Calculated properties

According to r2SCAN with HSE06 band edges, N on O's site in K2AgSb3O9 (Pn-3) (site 24h at 0.04 0.09 0.75) has a unpaired electrons (charge +1) of 0.00, a unpaired electrons (charge 0) of 1 and a unpaired electrons (charge -1) of 0.00. At the r2SCAN with HSE06 band edges level, a vacant O site in aragonite CaCO<sub>3</sub> (8d: 0.09, 0.03, 0.82) shows an emission width at 300 K (electron capture at charge +1) of 1.07 eV. According to DFT-r2SCAN, a random solid solution of CuGa<sub>x</sub>Rh<sub>1−x</sub>O<sub>2</sub> (x = 0.233) (R-3m) has a formation energy of -0.97 eV per atom. According to DFT-r2SCAN, Nd<sub>2</sub>GeO<sub>5</sub> (P2<sub>1</sub>/c) has a formation energy of -3.07 eV per atom. At the r2SCAN with HSE06 band edges level, an O interstitial in orthorhombic CaGeO<sub>3</sub> perovskite (remark: further charges may be stable) shows a transition level above valence band (+1/0) of 1.00 eV, a transition level below conduction band (+1/0) of 2.88 eV, a transition level above valence band (0/-2) of 3.75 eV and a transition level below conduction band (0/-2) of 0.14 eV. At the r2SCAN+rVV10 with HSE06 band edges level, a S-for-O substitution in C<sub>6</sub>H<sub>5</sub>K<sub>2</sub>NaO<sub>7</sub> (P-1) (2i site at (0.41, 0.09, 0.2)) (remark: further charges may be stable) shows a unpaired electrons (charge +2) of 0.00, a unpaired electrons (charge +1) of 1 and a unpaired electrons (charge 0) of 0.00. At the r2SCAN with HSE06 band edges level, a F-for-O substitution in TiNb<sub>3</sub>O<sub>6</sub> (R-3) (18f (0.08, 0.24, 0.17)) shows a transition level above valence band (+1/0) of 1.31 eV and a transition level below conduction band (+1/0) of 0.05 eV. According to r2SCAN with HSE06 band edges, interstitial H in YSc<sub>3</sub>Se<sub>6</sub> (P2<sub>1</sub>/m) (optimal growth conditions for forming the defect) has a formation energy with Fermi level at valence band top (charge +1) of 0.58 eV, a formation energy with Fermi level at valence band top (charge 0) of 1.72 eV and a formation energy with Fermi level at valence band top (charge -1) of 2.92 eV. At the DFT-HSE06 level, NiGa<sub>2</sub>SnO<sub>6</sub>(11-20) surface (R3) (O termination above O and O, from the bulk band edges) shows an electron affinity of 5.36 eV. At the DFT-HSE06 level, Ge<sub>2</sub>SeS(001) surface (P2<sub>1</sub>/m) (Ge termination above S, from the bulk band edges) shows an ionization energy of 5.01 eV. Experiment gives Ge2SeS (alloy, Pnma) an ionisation energy of 5.6 eV (XPS). At the DFT-r2SCAN level, a random solid solution of BaMo<sub>x</sub>W<sub>1−x</sub>O<sub>4</sub> (x = 0.35) (I4<sub>1</sub>/a) shows a formation energy of -2.83 eV per atom. At the DFT-r2SCAN level, ThP<sub>7</sub>(001) surface (P2<sub>1</sub>2<sub>1</sub>2<sub>1</sub>) (P termination above P and P) shows an outer atoms move out from slab middle (P) of 0.28 Å. At the DFT-HSE06 level, BaNiPdO<sub>4</sub>(110) surface (Imma) (a half layer of Ba termination above 2 O, from the bulk band edges) shows an electron affinity of 2.11 eV. According to r2SCAN with HSE06 band edges, Mn on Sn's site in SrSnS3 (Pnma) (remark: further charges may be stable) has a unpaired electrons (charge 0) of 3 and a unpaired electrons (charge -1) of 4. According to DFT-r2SCAN, CrWN<sub>2</sub> (Amm2) has a volume of 10.2 Å³ per atom. According to DFT-r2SCAN, fergusonite LuTaO<sub>4</sub> (C2/c) has a cohesive energy with spin-orbit coupling of 7.36 eV/atom.